Computed values

rev-vdW-DF2 run on tetragonal PbSnSeTe (P4/mmm), under uniaxial strain of +1.5% in the [001] direction finished: average volume per atom = 32.6 Å³/atom
DFT (LDA) run on monoclinic SnGe2O6 (C2), +1% (010) biaxial strain (remark: doubtful: it relaxed to a cell whose proportions differ from the given one's by over 8%) finished: me* = 0.35 mₑ
r²SCAN+rVV10 run on α-SnO (P4/nmm), -0.75% (001) biaxial strain finished: average volume per atom = 16.8 Å³/atom [measured: unstrained SnO (P4/nmm): volume 17.46 Å³/atom (diffraction)]
DFT (LDA) run on alpha-cristobalite GeO2, -2.4% (001) biaxial strain finished: calculated band gap Eg = 3.02 eV [measured: unstrained GeO2 (rutile, P42/mnm): band gap 4.6 eV (single crystal, spectroscopic ellipsometry)]
PBE+D3(BJ) run on 3R-MoS2, +1% (0001) biaxial strain (remark: without LO-TO splitting) finished: ω_max(Γ) = 458 cm-1 [measured: unstrained MoS2 (P63/mmc): highest zone-centre phonon 470 cm⁻¹ (300 K, infrared reflectivity)]
DFT-r2SCAN run on tetragonal IrCoRu (I4mm) (remark: doubtful) finished: net magnetic moment μ = 0.58 μB/atom
PBE+D3(BJ) run on monoclinic Ga3LuO6 (Cm) finished: calculated band gap Eg = 2.07 eV
PBE+D3(BJ) run on hexagonal MoSeTe (P-6m2) finished: lowest optical phonon frequency at Γ (imaginary shown as negative) = 31.47 cm-1
DFT-PBE run on tetragonal Ti2ZrSr3O9 (P4/mmm), +3% (001) biaxial strain (remark: doubtful) finished: strain energy Es = 22.70 meV atom⁻¹
DFT-PBEsol run on monoclinic Ga4P2SbAs (Cm), -2.4% (001) biaxial strain finished: average volume per atom = 22.0 Å³/atom
rev-vdW-DF2 run on Ge3Si (R-3m) finished: calculated band gap Eg = 0.00 eV
PET-OMat-S (machine-learned potential) run on orthorhombic Co3Ir3W2 (Amm2) finished: formation enthalpy = -0.22 eV per atom